* BaTiS3 (space group Amm2): SevenNet-l3i5 (machine-learned potential) ΔE<sub>f</sub> -1.64 eV per atom
* tetragonal RuTa, +1% (110) biaxial strain: DFT (PBE) average volume per atom 16.2 Å^3/atom; vs experiment: unstrained RuTa (P4/mmm): volume 15.96 Å³/atom (diffraction)
* Cs<sub>2</sub>PbSe<sub>3</sub> (space group Cmcm): HSE06 hybrid DFT (remark: doubtful: the step to a band edge, which was taken from another method's bands, may not hold here) calculated energy band gap 0.00 eV
* Si<sub>4</sub>Ti<sub>3</sub>V (space group Pmmm): TPSS ΔE<sub>f</sub> -0.53 eV per atom